DFT results

ZnBe7O8 (#115), temperature: 300 | r²SCAN | κ_L along c at 300 K (r2SCAN-BTE): 18.89 W/m·K
Cr5O12 (#14) | r2SCAN+U | maximum magnetic moment on an individual atom: 2.27 Bohr magnetons | saturation magnetization: 0.00 T | ferromagnetic stabilization energy relative to the lowest competing magnetic order: -18 meV per magnetic atom
FeSi-type osmium monosilicide (#198) | r2SCAN, at 300 K with vibrations | vibrationally corrected r²SCAN volume at 300 K: 13.53 A^3/atom; vs lab value: volume 13.22 Å³/atom (diffraction)
Tl3Cu5O4 (#14) | r2SCAN+U | calculated E_g^dir: 1.70 eV | calculated electronic band gap E_g with SOC included: 1.52 eV
NbIn4S2 (#164) | r2SCAN+rVV10 | compression modulus: 49 GPa
BaLaCu2O6 (#225) | r²SCAN | net spin moment: 0.0 μ_B/atom
K12WO6 (#148) | r²SCAN | compression modulus: 5 GPa
MoRuGe (#216) | r²SCAN | modulus of rigidity (G): 75 GPa | elastic modulus: 202 GPa